Simulation summary

At the DFT-PBEsol level, Al2B2N3As (Cm, #8) (remark: without LO-TO splitting) shows an ω_max(Γ) of 1138 cm⁻¹. According to GFN1-xTB (tight binding), Cl_S (site 1 of 2) in Nb2S (C2/m, #12) (1 out of 12) has a N(E) within ~0.4 eV of EF of 1.607 states/eV per atom. According to DFT-HSE06, the (11-20) face of LaZnAsN (P63mc, #186) (film thickness 6.0 Å) (remark: doubtful: it includes the strain energy of another functional's geometry) has a surface energy γ of 0.79 J m⁻². At the RPA@r2SCAN level, V3Cr4W (Im-3m, #229) shows a ΔE_mix vs. Im-3m V3W5 and Im-3m V3Cr5 of 10.32 meV per atom. At the DFT (LDA) level, O_i (q = 0) in SrPbSe2 (R-3m, #166) (28-atom host supercell, chemical potentials taken from the elemental phases) (remark: doubtful: it includes the strain energy of another functional's geometry) shows a defect formation enthalpy ΔHf of -1.55 eV. According to DFT-r2SCAN, Ni_Ta in TaB2 (P-3m1, #164) (1 out of 18) has a unit-cell edge length a of 3.088 Å, a c-axis lattice parameter of 3.301 Å, an average distance from the dopant site to its 12 nearest neighbors of 2.421 Å and a relative change in mean atomic volume of -0.198 %. At the DFT-r2SCAN level, the (010) face of Zr5TiZn6 (Cmmm, #65) (film thickness 6.9 Å) shows a work function Φ of 4.04 eV. At the DFT-PBEsol level, CoMn (Pm-3m, #221) shows a N(E) within ~0.4 eV of EF of 0.887 states/eV per atom, a spin polarisation of the electronic states near the Fermi level of 73.10 % and a maximum local spin moment of 2.732 μB. According to DFT-r2SCAN, LaCu2 (I41/amd) has a cell volume per atom of 20.9 Å3/atom. In the lab, LaCu2 (P6/mmm) shows a volume of 20.76 Å³/atom (diffraction). At the TM level, N_O (next to 1 Ti) in Sr3Ti2O6 (I4/mmm, #139) (8.33% N doping) shows a N(E) within ~0.4 eV of EF of 0.318 states/eV per atom. According to DFT-r2SCAN, a (100)-oriented film of HfZrCoAs (around 10 Å in thickness, indices relative to the ordered structure's axes) has a N(E) within ~0.2 eV of EF of 0.681 states/eV per atom. At the r2SCAN+rVV10 level, V_Co (q = 0) in ZrRuCo2B (P4/mmm, #123) (30-atom host supercell, chemical potentials taken from the elemental phases) shows a defect formation enthalpy ΔHf of 0.78 eV. At the HSE12s level, S_F (site 1 of 2) in Cd4OF6 (P42/nmc, #137) (1 out of 24) shows a computed widest gap in the density of states around EF of 1.834 eV, a computed E_gap (HOMO-LUMO) of 1.834 eV, a total spin moment per cell of 1 μB and a maximum local spin moment of 0.628 μB. At the DFT-r2SCAN level, Hf3Ti5Si8 (Pm) shows a unit-cell edge length a of 6.663 Å, a b-axis length of 3.685 Å and a c-axis lattice parameter of 10.16 Å. At the r2SCAN+SOC level, V_Pt (q = 0) (next to 6 In, 4 Pd and 2 Pt) in PtPdIn (C2/m, #12) (supercell size: 36 atoms) shows a N(E) within ~0.4 eV of EF of 0.371 states/eV per atom. According to LDA (VWN), a two-dimensional crystal of PdSnSe3 (P21/m, #11) (1 monolayer) (remark: doubtful: the k-mesh, or the interpolation on it, may be too coarse) has a N(E) within ~0.2 eV of EF of 0.352 states/eV per atom. According to WC, V_Ba (q = 0) (site 1 of 3) in ordered BaSe0.25Te0.75 (Pmmm, #47) (32-atom host supercell, chemical potentials taken from the elemental phases) (remark: doubtful: it includes the strain energy of another functional's geometry) has a defect formation enthalpy ΔHf of 6.56 eV. According to DFT-PBEsol, the (110) surface of TaNbMoCr (F-43m) (8.9 Å film) has a N(E) within ~0.2 eV of EF of 1.049 states/eV per atom. According to PBEsol+SOC, VNbO4 (C2/m, #12) has a N(E) within ~0.4 eV of EF of 0.486 states/eV per atom, a maximum local spin moment of 1.748 μB and a maximum absolute site-resolved orbital moment m_orb of 0.065 μB. At the DFT-r2SCAN level, Sr2Rh4AgSb3 (P-4m2, #115) shows a N(E) within ~0.4 eV of EF of 0.609 states/eV per atom. At the DFT (LDA) level, InAl2NP2 (Imm2) shows a computed band-gap energy of 0.78 eV. At the DFT-PBEsol level, YLuCu4O8 (I-4, #82) shows a N(E) within ~0.4 eV of EF of 0.399 states/eV per atom, a spin polarisation of the electronic states near the Fermi level of 25.69 %, a maximum local spin moment of 0.228 μB and a ΔE_mix vs. I41/a YCu2O4 and I41/a LuCu2O4 of 0.197 meV per atom. At the DFT-r2SCAN level, Ga_Mg (q = 0) in Mg2TiGa (P4/mmm, #123) (supercell size: 32 atoms) shows a N(E) within ~0.4 eV of EF of 0.500 states/eV per atom. According to HISS, ordered Mg0.2Cd0.8Te (R3m, #160) has a computed band-gap energy of 2.06 eV.